| Compound | Symmetry | Case | Theory | Remark | me* [m0] | experimental value |
|---|---|---|---|---|---|---|
| NaKTaNbO6 | R3 | - | DFT (LDA) | - | 0.55 | - |
| BiSbSe2Te | R3m | - | revPBE+D3 | - | 0.13 | - |
| Ruddlesden-Popper Sr₂TiO₄ | - | at 4 GPa | WC | doubtful | 0.57 | - |
| Mg₃PbF₈ | Pm3̄m | - | DFT-PBE | - | 0.78 | - |
| monoclinic ZrO₂ | P2₁/c | (001) biaxial strain, ε = -4.5% | vdW-DF-cx | doubtful | 2.23 | - |
| Li₂TaAsO₆ | R3̄ | - | LDA+U | - | 0.69 | - |
| BaCdFeH₆ | F4̄3m | - | DFT-PBEsol | - | 1.12 | - |
| Zn₆SSe₅ | P3m1 | - | DFT-PBEsol | - | 0.11 | - |
| Sc₂AlGaO₆ | Cm | (010) biaxial strain, ε = +2.4% | rSCAN | - | 0.58 | - |
| β-BiI | - | (100) biaxial strain, ε = +1.2% | PBE+D3(BJ) | - | 0.14 | BiI (C2/m): electron mass 0.15 m_e (2.6e+18 carriers per cm³, in the basal plane, Shubnikov-de Haas cyclotron mass) |
| Al5InAsSb5 | Cm | - | TPSS | - | 0.10 | - |
| wurtzite BP | - | (0001) biaxial strain, ε = +1% | DFT (LDA) | - | 0.33 | unstrained BP (zincblende, F-43m): electron mass 0.67 m_e (300 K) |
| CdSnO2 | P4mm | - | DFT (r2SCAN) | - | 0.42 | - |
| Mg₂CdZnO₄ | R3̄m | - | DFT-PBE | - | 0.26 | - |
| AgBP₂S₆ | - | freestanding sheet, both in-plane lattice constants changed by -0.75% | DFT-PBE | - | 0.70 | - |
| InGaAl₂O₆ | Cm | (010) plane strained biaxially by +3%, remaining dimensions unchanged | DFT (LDA) | - | 0.28 | - |
| Zn2GaAl3O8 | Cm | +1.5% biaxial strain in the (001) plane | DFT-PBE | - | 0.29 | - |
| SnSSe | C2/m | - | rev-vdW-DF2 | doubtful | 0.32 | - |
| CdBeSSe | Pmm2 | - | mBJ | - | 0.27 | - |
| Sn₃SiO₈ | Cmmm | at 5 GPa | DFT (LDA) | - | 0.23 | - |
| Zn₃S₂Se | P3m1 | at 3 GPa | DFT-PBEsol | - | 0.15 | - |
| BaSrZr2O6 | Pmm2 | - | revTPSS | - | 0.51 | - |
| GeSi2O6 | C2 | - | DFT-PBEsol | - | 0.52 | - |
| HfSn3S8 | C2/m | - | TPSS | - | 0.47 | - |